First-principles data

r²SCAN gives Mg₃WO₆ (R-3) a net magnetization of 0.00 μB per atom. r2SCAN+rVV10 predicts that V₂MoO₈ (P1) has a V/N of 12.9 A^3/atom. Experimentally, V2MoO8 (Cmm2) has a volume of 13.18 Å³/atom (diffraction). HSEsol gives RbCdP (P63/mmc) a V/N of 29.2 A^3/atom. PBEsol+U+V (U and V by linear response) gives Ni₂SnS₄ (Cmmm) (element: Ni) a highest PBEsol+U+V on-site magnetic moment of 1.49 μB. derived from G0W0@HSE06 gives K₂PdBrF₃ (Pmc2₁) a G0W0 correction to the HSE06 band gap of 2.25 eV. r2SCAN+rVV10 predicts that Li₇Ag₅S₆ (C2) has a ρ of 4.24 g cm⁻³, an energy relative to competing phases of 32 meV per atom and a cohesive energy per atom of 3.43 eV per atom. r²SCAN predicts that SiAs₂O₅ (I-4) has a ΔH_f of -1.84 eV per atom. r2SCAN+rVV10 predicts that Cs₂CuAuCl₆ (I4/mmm) has a V/N of 27.0 A^3/atom. r2SCAN+rVV10 predicts that LiNb₂O₅(OH) (P1) has a V/N of 10.6 A^3/atom. r²SCAN predicts that K₄Cu₂Sb₃Te₈ (P-3m1) has a ΔH_f of -0.56 eV per atom. r²SCAN predicts that LaAlSiO₅ (P3₁) has a calculated smallest direct gap of 5.27 eV. r2SCAN+rVV10 gives RuTcBr₂Cl₄ (C2/m) a maximum on-site magnetic moment of 1.79 μB, a saturation magnetic polarisation J_s of 0.00 T and an energy of the lowest non-ferromagnetic order relative to the ferromagnetic state of -72 meV per magnetic atom.